Calculated properties

At the LAK level, CuCr5Se8 in F-43m shows a computed band gap of 0.0 eV.

According to MN15, BaAs2H8 in C2/m has a computed band gap of 3.2 eV.

At the PBE0 level, Ba3CaO4 in Cmmm shows a computed band gap of 3.9 eV.

According to mTASK, As2SO2 in P1 (P1 order with 56% unlike pairs) has a computed band gap of 4.0 eV.

At the SG4 level, Ga6N3PAs2 in P3m1 shows a computed band gap of 0.0 eV.

At the HSE06 level, CaIn2Sb in P4/mmm (P = 1.5 GPa) shows a computed band gap of 0.0 eV.

In experiments on unstrained La4Ti3O12 (R-3), the band gap is 3.9 eV (powder, diffuse reflectance). At the evGW@r2SCAN level, La4Ti3O12 in R-3 (+1.6% biaxial strain in (0001), no Poisson relaxation) shows a computed band gap of 5.5 eV.

At the mBJ level, InSiO3 in P-31m (-2% strain applied along the [1-100] axis) shows a computed band gap of 4.1 eV.

At the PBE0 level, Y3NbO7 in Cmcm ((001) biaxial strain, ε = +2.4%) shows a computed band gap of 5.2 eV.

According to HSE06, K2Li2HfS4 in C2/m has a computed band gap of 2.5 eV.

According to TM, NiCuAl2 in P4/mmm (+2% biaxial strain in (001), no Poisson relaxation) has a computed band gap of 0.0 eV.

According to WC, GaAlPSb in P-4m2 has a computed band gap of 0.3 eV.

At the PBEsol level, GdO2 in C2/m shows a computed band gap of 2.6 eV.

According to HSE06+D3, In7GaSe4S4 in P3m1 (at 2 GPa) has a computed band gap of 1.4 eV.

At the PBEsol level, In2GaAl2BAs6 in P1 (P1 order with 55% unlike pairs) (remark: doubtful: the gap is so narrow that the bands may be crossed or inverted) shows a computed band gap of 0.1 eV.

At the HSE06 level, In4AlN3As2 in Cm shows a computed band gap of 0.0 eV.

According to QSGW, MgMnSe2 in P-4m2 (P = 3 GPa) has a computed band gap of 3.5 eV.

At the LDA level, TiSi2O6 in C2 (+3.6% uniaxial strain along [010], other dimensions held) shows a computed band gap of 4.5 eV.

According to HSE06, FeAl4 in I4/m has a computed band gap of 0.0 eV.

According to DD-PBE0, C5FeO5 in C2/c has a computed band gap of 6.9 eV.

At the HSE06+D3 level, C14H24Si2 in C2/m shows a computed band gap of 5.7 eV.

As measured, Ge0.2Si0.8 (alloy, amorphous) has an optical gap of 1.62 eV (film, hydrogenated (a-Si1-xGex:H), glow discharge). According to HSE06, ordered Ge0.2Si0.8 in I41/amd has a computed band gap of 1.0 eV.

According to PBEsol, Li2MnCl4 in I-42m ((001) biaxial strain, ε = +1.6%) has a computed band gap of 2.7 eV.

At the WC level, Ti7CoCu8 in Pmm2 shows a computed band gap of 0.0 eV.

Measurements on unstrained Y2S3 (monoclinic, P21/m) find a band gap of 2.58 eV. At the HSE06 level, diyttrium trisulfide in Fddd (+2% biaxial strain in (001), no Poisson relaxation) shows a computed band gap of 2.8 eV.

According to SCAN0, In2Ga2AlSb5 in C2221 has a computed band gap of 1.2 eV.

At the HSE06+D3 level, CH6N4O4 in P21/c (P = 6 GPa) shows a computed band gap of 3.3 eV.

According to PBEsol+DMFT, CrInTe4 in P2/m (-3% strain applied along the [010] axis) has a computed band gap of 0.0 eV.

According to HSE06+D3, Hf2ZrSn2Se10 in P-3m1 ((0001) biaxial strain, ε = -2%) has a computed band gap of 0.8 eV.

At the r2SCAN+SOC level, ScAuAl in P-62m shows a computed band gap of 0.0 eV.

At the HSE06 level, AlAgMo2O8 in P-3m1 (lattice fixed to that of ScAgMo2O8) shows a computed band gap of 4.9 eV.

As measured, unstrained BN (hexagonal, P63/mmc) has a band gap of 5.9 eV (direct). According to LDA (VWN), h-BN in P63/mmc (+1% uniaxial strain along [1-100]) has a computed band gap of 3.3 eV.